Compound & Symmetry & Case & Functional & Result & measured \\
\hline
hexagonal Fe₃Sn & - & - & r2SCAN & DOS near E_F (about ±0.2 eV) 0.532 states/eV per atom; degree of spin polarisation around E_F -31.58 %; maximum local spin moment 2.795 μB & ordered moment = 2.27 μB (single crystal, for Fe, 2 K, SQUID saturation magnetisation per Fe) \\
AuGa₇ & Fm3̄m & - & HSE12 & DOS near E_F (about ±0.2 eV) 0.263 states/eV per atom & - \\
Ir2PtAl4 & R-3m & - & LDA & DOS near E_F (about ±0.2 eV) 0.257 states/eV per atom & - \\
VRh₃ & Pm3̄m & ε_[111] = +0.75%, uniaxial & HSE12 & DOS near E_F (about ±0.2 eV) 0.340 states/eV per atom; mean Fermi velocity ⟨v_F⟩ 6.972 10⁵ m/s; strain energy E_s 1.252 meV atom⁻¹; uniaxial stress σ (positive in tension) 4.056 GPa & - \\
TiHfTaGe₆ & P2 & - & r2SCAN & DOS near E_F (about ±0.2 eV) 0.286 states/eV per atom & - \\
Si3C & C2/m & +0.75% biaxial strain in the (001) plane & optB86b-vdW & DOS near E_F (about ±0.2 eV) 0.261 states/eV per atom & - \\
TaPdSi & P6̄2m & - & LDA & DOS near E_F (about ±0.2 eV) 0.800 states/eV per atom & - \\
ordered ScTe₀.₅S₀.₅ & P6₃/mmc & lattice fixed to that of Y₂TeS & BEEF-vdW & DOS near E_F (about ±0.2 eV) 0.513 states/eV per atom & - \\